Simulation summary

formula	symmetry	system	theory	remark	result	observed
orthorhombic LaTaN2O	Fmmm, orthorhombic	uniaxial strain ∥ [010]: -1%	GGA-PBE	doubtful	orientationally averaged effective hole mass (harmonic average) 3.624 m₀	-
cubic FeSi	P2_13, cubic	at the lattice parameters of OsSi	GGA-PBEsol	without LO-TO splitting	highest Γ-point phonon frequency 333 1/cm	unstrained FeSi (cubic B20, P213): highest zone-centre phonon = 454 cm⁻¹ (single crystal, 4 K, far-infrared reflectivity)
TiCo	Pm-3m	+0.75% biaxial strain in the (001) plane	LDA	-	N(E) within ~0.2 eV of E_F 1.385 states/eV per atom; mean Fermi speed 3.116 10⁵ m/s; max. atomic spin moment m_s 0.000 Bohr magnetons	-
rhombohedral Pt3NiAl4	R3, rhombohedral	(0001) biaxial strain, ε = +2.4%	GGA-PBEsol	doubtful	N(E) within ~0.2 eV of E_F 0.205 states/eV per atom	-
ordered In0.5Ga0.5Te	-	2D sheet	LDA	doubtful	CBM effective mass 0.28 m₀	-
cubic BaTiO3	Pm-3m, cubic	uniaxial strain ∥ [111]: -3%	GGA-PBEsol	-	mean atomic volume 12.3 Å³/atom	unstrained BaTiO3 (Pm-3m): volume = 12.87 Å³/atom (diffraction)
HfSi3O8	R3m	-	GGA-PBEsol	-	mean atomic volume 20.1 Å³/atom	-
trigonal HfPt2Se6	P-3m1, trigonal	-	rSCAN	doubtful: it includes the strain energy of another functional's geometry	E_f -0.79 eV/atom	-